First-principles data

CrVO4-type InVO4
functional: PET-OMAD-S (machine-learned potential)
compression modulus: 82 GPa
experimental value: bulk modulus 69 GPa (CrVO4-type)

ordered Mg0.6Zn0.4Se0.4Te0.6 (space group R3m, rhombohedral), +1% biaxial strain in the (10-10) plane
functional: HSE
computed smallest direct gap: 1.792 eV

ordered Ti0.5Hf0.5N (space group R-3m, rhombohedral)
functional: r²SCAN
ΔEf: -1.89 eV/atom

Cu3Zr2TiN6 (space group C2/m, monoclinic)
functional: GGA-PBEsol
ΔEf: -0.57 eV/atom

Rb2TiCl4Br2 (space group I4/mmm, tetragonal), +0.8% biaxial strain in the (001) plane
functional: PET-OMat-S+D3(BJ) (machine-learned potential)
lowest Γ-point phonon frequency excluding acoustic modes (imaginary reported as negative): 24.82 1/cm

NbVAu2 (space group P4/mmm, tetragonal), -1.5% biaxial strain in the (110) plane
functional: HSE
remark: without LO-TO splitting
top zone-centre optical mode: 212 1/cm

Ga2Te3 (space group R-3m, rhombohedral)
functional: DFT-LDA
computed bandgap: 0.00 eV
experimental value: Ga2Te3 (sphalerite type, F-43m): band gap 1.1 eV

HgPbSn2Te4 (space group P2/m, monoclinic)
functional: PET-OMAD-S (machine-learned potential)
average volume per atom: 30.6 Å³/atom

ReSTe (space group P-6m2, hexagonal)
functional: v2-sregTM
average DOS within approximately ±0.2 eV of the Fermi level: 0.872 states/eV per atom

K2Ca2BiAs (space group P4mm, tetragonal), -0.75% biaxial strain in the (001) plane
functional: r²SCAN
average volume per atom: 36.7 Å³/atom

NbAl (space group Cmcm, orthorhombic)
functional: r2SCAN+SOC
computed bandgap: 0.00 eV

Si2Te (space group Cmcm, orthorhombic), at 8 GPa
functional: r2SCAN+rVV10
longest Te–X distance (X = first-shell neighbor): 2.487 angstrom
volumetric strain: -12.85 %

ZnAlAsS (space group R3m)
functional: PET-MAD-S 1.6 (machine-learned potential)
shear modulus (VRH average): 37.53 GPa
E_Hill: 95.11 GPa
second-order elastic constant C11: 124.0 GPa
second-order elastic constant C12: 42.32 GPa
second-order elastic constant C13: 35.87 GPa
second-order elastic constant C33: 136.6 GPa

BaTe3 (space group Cmcm, orthorhombic)
functional: mTASK
electron effective mass m*: 0.36 m₀

ordered Mg0.5Hg0.5Se0.75Te0.25 (space group P3m1, trigonal)
functional: HSE
ΔEf: -0.78 eV/atom

CdZn2SSe2 (space group Cm)
functional: PET-OMAD-S (machine-learned potential)
average volume per atom: 23.0 Å³/atom

K4InI5 (space group I4/m, tetragonal)
functional: GGA-PBEsol
mh* (harmonic average over directions): 0.663 m₀
shear modulus (VRH average): 6.05 GPa
E_Hill: 15.76 GPa
second-order elastic constant C11: 28.25 GPa
second-order elastic constant C12: 7.72 GPa
second-order elastic constant C13: 3.67 GPa

lonsdaleite Ge, +2.4% biaxial strain in the (11-20) plane, other dimensions held
functional: AM05
remark: without LO-TO splitting
top zone-centre optical mode: 275 1/cm
experimental value: unstrained Ge (4-layer polytype, P63/mmc): highest zone-centre phonon 299 cm⁻¹ (powder, Raman)

CaZnSn (space group P63/mmc, hexagonal), on the lattice of BaZnSn
functional: optB88-vdW
computed bandgap: 0.00 eV

Pt3Cd2Cu (space group P-3m1, trigonal)
functional: DFT-LDA
ΔEf: -0.15 eV/atom

ordered In0.25Ga0.75P0.75Sb0.25 (space group P3m1, trigonal)
functional: AM05
second-order elastic constant C44: 31.62 GPa
Poisson's ratio (Hill): 0.262
calculated Vickers hardness (empirical relation): 5.566 GPa
longitudinal sound velocity vl (polycrystalline): 4.903 km/s
polycrystalline shear wave velocity: 2.785 km/s
ΘD (elastic): 321.7 K

Ni4NbV3 (space group I4/mmm)
functional: SevenNet-0 (machine-learned potential)
average volume per atom: 12.6 Å³/atom

HfZrSnTe6 (space group P3m1, trigonal)
functional: r2SCAN+rVV10
ΔEf: -0.72 eV/atom

W3VCN (space group Imm2, orthorhombic), +3% biaxial strain in the (010) plane
functional: GGA-PBEsol
average volume per atom: 12.2 Å³/atom

Ti2Rh (space group I4/mmm, tetragonal), -3.6% biaxial strain in the (001) plane
functional: HISS
remark: without LO-TO splitting
top zone-centre optical mode: 380 1/cm

TiNbRu3Al (space group Amm2, orthorhombic)
functional: r²SCAN
average volume per atom: 14.5 Å³/atom

ordered Ba0.5Sr0.5AgP (space group P-3m1, trigonal), -2.4% biaxial strain in the (0001) plane
functional: PBEsol+SOC
elastic strain energy: 13.40 meV/atom
⟨σ∥⟩ (tension positive): -3.768 GPa

Na2SnTeO6 (space group R3, rhombohedral), +2% uniaxial strain along [0001], other dimensions held
functional: DD-RSH-CAM
computed bandgap: 6.57 eV

ordered Mg0.25Hg0.75S0.5Te0.5 (space group R3m, rhombohedral)
functional: PET-OMAD-S (machine-learned potential)
lowest Γ-point phonon frequency excluding acoustic modes (imaginary reported as negative): 14.00 1/cm

ordered BaTeSe0.5S0.5 (space group P1, triclinic), +2.4% biaxial strain in the (001) plane, other dimensions held
functional: HSE
lowest Γ-point phonon frequency excluding acoustic modes (imaginary reported as negative): 27.98 1/cm

Au2Ag (space group Immm)
functional: BEEF-vdW
average volume per atom: 18.6 Å³/atom

RuAg (space group P3m1, trigonal), on the lattice of RuIr
functional: HSE
computed bandgap: 0.00 eV